Computed values

Crystal; Symmetry; Case; Method; Theoretical electronic band gap [eV]; observed
HfCs₂ClBr₅; I4mm, #107; -; HSE; 4.5; -
ordered SrRhGe₀.₅Si₀.₅; P4mm, #99; (001) biaxial strain, ε = -3%; LDA; 0.0; -
RuCo₃Ni₂Si₄; P2/m, #10; -; PBEsol+DMFT; 0.0; -
Ir₆WTa; P6̄m2, #187; -; HSE; 0.0; -
BiRu₂O₆; P3̄1m, #162; (0001) biaxial strain, ε = +3%; LDA; 0.0; -
GaZn₂AgS₂Se₂; Cm, #8; -; HSEsol; 1.3; -
Ge4Se3Te; Pm; -; evGW@r2SCAN; 1.0; -
Ca₄N₂HCl; R3̄m, #166; with the lattice vectors of Sr₄N₂HCl; GW (G0W0 from r2SCAN); 3.3; -
ordered SnS₀.₇₅Se₀.₂₅; Amm2, #38; -; LDA; 0.2; SnS0.75Se0.25 (alloy, orthorhombic, Pnma): smallest direct gap 1.2 eV (film, UV-Vis transmission)
Nb3AsS6; P21/m; -; rev-vdW-DF2; 0.0; -
CrBaLi₂O₄; I4̄2m, #121; uudd state; HSE; 3.6; -
C₆H₁₈Si₂Po; C2/c, #15; -; SG4; 3.4; -